DFT results

1. CrN (I4/mmm), under +1.5% shear between [110] and [001]: DFT (PBE) maximum spin magnetic moment on a single atom 2.255 μB, E_strained − E_unstrained 0.671 meV atom⁻¹, τ 1.412 GPa [observed: unstrained CrN (phase not stated): ordered moment = 2.4 μB (for Cr, 77 K)]
2. Nb3Cr2Ga11Al2 (Cmmm): DFT (PBE) maximum spin magnetic moment on a single atom 2.270 μB
3. MnI2 (C2/m), under uniaxial strain of +2.4% in the [010] direction: mBJ maximum spin magnetic moment on a single atom 4.445 μB [observed: unstrained MnI2 (hexagonal, P-3m1): ordered moment = 4.6 μB (for Mn, neutron diffraction)]
4. rutile MnF2, under biaxial strain of +3.6% in the (001) plane, other dimensions fixed: DFT (PBEsol) (remark: not the ground state) maximum spin magnetic moment on a single atom 4.486 μB, E_strained − E_unstrained 16.75 meV atom⁻¹, direction-averaged in-plane stress σ_ip (positive for tension) 5.443 GPa [observed: unstrained MnF2 (P42/mnm): ordered moment = 5.12 μB (for Mn, neutron powder diffraction)]
5. C14 Laves phase TiFe2, under biaxial strain of -2.4% in the (0001) plane: DFT-LDA (remark: doubtful) maximum spin magnetic moment on a single atom 0.359 μB [observed: TiFe2 (P63/mmc): ordered moment = 1.4 μB (for Fe, the largest, on the 6h site, at 4 K)]
6. Mn2Zn2OF6 (Fd-3m): r2SCAN meta-GGA maximum spin magnetic moment on a single atom 4.580 μB
7. Cr2CdBi (Fmmm): DFT (PBE) maximum spin magnetic moment on a single atom 3.360 μB
8. ScBiFe2O6 (R3): DFT (PBE) maximum spin magnetic moment on a single atom 3.720 μB
9. weberite-type Na2CuCrF7 (Imma): r2SCAN meta-GGA maximum spin magnetic moment on a single atom 2.870 μB
10. SrMn5As3 (Cmcm): DFT (PBE) maximum spin magnetic moment on a single atom 2.290 μB
11. Ni (Fm-3m), spins alternating (001) planes: DFT (PBEsol) maximum spin magnetic moment on a single atom 0.001 μB, energy with respect to the ferromagnetically initialized state 60.50 meV per Ni atom [observed: Ni (Fm-3m): ordered moment = 0.6 μB (for Ni, reduced to saturation at 0 K)]
12. YCoSn (Pnma): DFT (PBE) maximum spin magnetic moment on a single atom 0.540 μB